Calculated properties

| Crystal | Space group | System | Functional | Remark | Result | lab value |
|---|---|---|---|---|---|---|
| RhRu2 | P-3m1 | (10-10) face, d_slab = 11.7 Å | DFT-PBE | - | mean NN distance 2.612 Å; slab thickness d between the centres of the outermost atoms 10.58 Å; minimum interatomic distance 2.566 Å | - |
| chalcopyrite ZnSiAs2 | - | - | DFT-PBEsol | doubtful | mean clamped-ion dielectric constant 13.07; zero-frequency electronic refractive index (directional average) 3.615 | electronic permittivity 10.475 (along c), refractive index 3.19 (chalcopyrite, at 10600 nm) |
| Zr2AlC MAX phase | - | nitrogen at the carbon position (N_C), site fraction 1/8 | TPSS | - | density of states N(E) averaged over approximately EF ± 0.4 eV 0.368 states/eV per atom | - |
| CdHg2SeTe2 | P3m1 | neutral tellurium self-interstitial (Te_i), supercell of 24 atoms | HSE06+D3(BJ) | - | calculated width of the largest electronic gap close to EF 1.045 eV; calculated HOMO-LUMO gap 1.045 eV | - |
| CaAuAs | P63/mmc | neutral gold monovacancy (V_Au), vs. pure elements, 24 atoms/cell | MACE-MPA-0 (machine-learned potential) | - | E_f 0.46 eV | - |
| ZrSnS3Se | P3m1 | neutral selenium-on-tin antisite defect (Se_Sn), supercell of 24 atoms | HSE06@PBE | - | calculated width of the largest electronic gap close to EF 1.565 eV; calculated HOMO-LUMO gap 1.565 eV | - |
| cuprostibite (Cu2Sb) | - | germanium at the antimony position (Ge_Sb), site fraction 1/8 | DFT-PBE | - | ΔE_sub 0.23 eV | - |
| V2CrFe | P4/mmm | (110) face, d_slab = 8.1 Å | DFT-PBE | doubtful | density of states N(E) averaged over approximately EF ± 0.2 eV 1.159 states/eV per atom | - |
| alpha-quartz SiO2 | - | (0001) face, d_slab = 5.5 Å | PBE+D3(BJ) | - | EA 4.81 eV | SiO2 (amorphous): electron affinity 0.9 eV (300 K, approximate) |
| ordered Cs0.75K0.25AgO | Imm2 | - | AM05 | doubtful | harmonic average of the effective mass of holes over crystal directions 2.692 m₀ | - |
| epsilon-FeSi-type NiSi | - | (001) face, d_slab = 11.2 Å | DFT (r2SCAN) | - | calculated band gap Eg 0.00 eV | bulk NiSi (Pnma): band gap 0 eV (metallic, no gap) |
| LaFe4P12 | Im-3 | - | rVV10 | - | density of states N(E) averaged over approximately EF ± 0.4 eV 0.308 states/eV per atom | - |
| Ga3AsSb2 | Cm | neutral antimony-on-arsenic antisite defect (Sb_As), vs. pure elements, 30 atoms/cell | DFT-PBE | doubtful | E_f 0.37 eV | - |
| BaSrZrSnO6 | F-43m | - | DFT-PBEsol | doubtful: it includes the strain energy of another functional's geometry | mixing energy relative to Ba2ZrSnO6 and Sr2ZrSnO6 in the Fm-3m structure 2.622 meV per atom | - |
| SnPtSe4 | P2/m | sheet, 4 layers | DFT (LDA) | - | IP 5.30 eV | - |
| MnP-type PdSi | - | neutral palladium self-interstitial (Pd_i), supercell of 32 atoms | DFT-PBEsol | - | max. displacement of host atoms 0.352 Å | - |
| CdZn4Se5 | R3m | (11-20) surface, 8.2 Å film | Stillinger-Weber (force field) | - | surface formation energy 0.89 J/m2 | - |
| Zr3N4 | I41/amd | neutral copper at an interstitial site (Cu_i), supercell of 28 atoms | DFT-PBE | - | max. displacement of host atoms 1.302 Å | - |
| ordered PbHf0.5Zr0.5O3 | P4/mmm | - | DFT-PBE | - | atomic volume 14.5 A^3/atom | - |
| rhombohedral LiNbO3 | R3c | (11-20) face, d_slab = 10.3 Å | DFT-PBEsol | - | mean NN distance 1.877 Å; slab thickness d between the centres of the outermost atoms 9.617 Å; minimum interatomic distance 1.767 Å | - |
| TaNb5O15 | P1 | - | DFT-PBEsol | doubtful | conduction-band effective mass 1.97 m₀ | - |
| MgZn2O3 | Imm2 | - | HSE06@PBE | - | calculated minimum vertical band gap 3.150 eV | MgZn2O3 (alloy, P63mc): band gap 3.99 eV (film, optical transmission) |
| InGa3Al2N6 | P3m1 | - | PBE+D3(BJ) | - | calculated width of the largest electronic gap close to EF 1.225 eV; calculated HOMO-LUMO gap 1.225 eV | - |
| nickeline (NiAs) | - | (10-10) face, d_slab = 9.5 Å | DFT (LDA) | - | WF 5.11 eV | - |